Calculated properties

Ga6P2As3Sb (P-4m2), on the lattice of In6P2As3Sb | PET-OMAD-S+D3(BJ) (machine-learned potential) (remark: without LO-TO splitting) | highest zone-center phonon: 289 cm-1
ZrPtGa (P63/mmc), +1.5% uniaxial strain along [11-20], other dimensions held | PET-MAD-S 1.6 (machine-learned potential) | energy relative to the unstrained cell: 3.168 meV/atom | uniaxial stress, positive in tension: 3.871 GPa
Zr3MnO (Pm-3m), -3% uniaxial strain along [110] | BEEF-vdW | lowest optical phonon at the zone centre (negative if imaginary): 122.2 cm⁻¹
Ti2WIn (P4/mmm), +3% uniaxial strain along [110] | DFT-HSE06 | density of states within about 0.2 eV of the Fermi level: 0.429 states/eV per atom | mean Fermi velocity: 4.508 10⁵ m/s | energy relative to the unstrained cell: 10.38 meV/atom | uniaxial stress, positive in tension: 6.348 GPa
Ta2Hf2GeSi (P4mm) | DFT-r2SCAN | formation energy: -0.26 eV/atom
InSn (P4/mmm) | HISS (remark: without LO-TO splitting) | highest zone-center phonon: 78 cm-1
CaGa2SiN4 (I-42m), at 6 GPa | DFT-PBEsol | lowest optical phonon at the zone centre (negative if imaginary): 194.8 cm⁻¹ | mean electronic relative permittivity: 5.874 | long-wavelength refractive index (mean over directions): 2.424
MoAs2 (C2/m), at 10 GPa | DFT-r2SCAN | volume: 16.0 Å³/atom [experimental value: MoAs2 (C2) at ambient pressure: volume = 16.77 Å³/atom (diffraction)]
ordered MgSe0.5S0.5 (Pmc21) | DFT-PBEsol | volume: 24.3 Å³/atom
WPt (Pmma) | DFT-HSE06 | transverse speed of sound in a polycrystal: 2.879 km/s | elastic Debye temperature: 386.3 K
RhSc3S6 (R-3) | DFT-r2SCAN (remark: doubtful) | static dielectric constant: 20.1
Mg2CdZn3Te6 (P3m1), +0.8% biaxial strain in the (0001) plane | DFT-r2SCAN | lattice constant a: 4.480 Å | lattice constant c: 21.86 Å | density: 4.906 g/cm³ | mean distance to the nearest neighbour: 2.711 Å | shortest distance from Mg to its first shell of neighbours: 2.769 Å | longest distance from Mg to its first shell of neighbours: 2.793 Å